Calculated properties

| crystal | space group | system | measured | method | average volume per atom [Å3/atom] |
|---|---|---|---|---|---|
| Hf2Ta2C3S | No. 160 | treated as non-magnetic | - | r²SCAN | 13 |
| CuGeAsTe | No. 31 | - | - | r²SCAN | 24 |
| BaNiF4 | No. 36 | - | volume = 14.59 Å³/atom (296 K, diffraction) | r²SCAN | 14 |
| ZrTi2Ge | No. 86 | - | - | r2SCAN+rVV10 | 18 |
| Lu2AsTe | No. 166 | - | - | r2SCAN+rVV10 | 25 |
| HgGeS | No. 11 | - | - | r2SCAN+rVV10 | 24 |
| Sr2Ga2GeO7 melilite | - | - | - | r2SCAN+rVV10 | 14 |
| NaCu2NbS4 | No. 40 | - | volume = 23.40 Å³/atom (150 K, diffraction) | r²SCAN | 24 |
| CuAu-type LiBi | - | - | - | r²SCAN | 24 |
| Mg3MoO6 | R3 | - | - | r2SCAN+U | 10 |
| Na2ZnSnO4 | No. 7 | - | - | r2SCAN+rVV10 | 14 |
| Pr2Tb2ScSi4 | P21/c | - | - | r²SCAN | 24 |
| KTlCO3 | No. 15 | - | - | r2SCAN+rVV10 | 16 |
| YInSe3 | Pnma | - | - | r2SCAN+rVV10 | 24 |
| Ga7Al24CrN32 | No. 8 | - | - | r²SCAN | 11 |
| Mg8AlSn7As16 | I-4 | - | - | r²SCAN | 27 |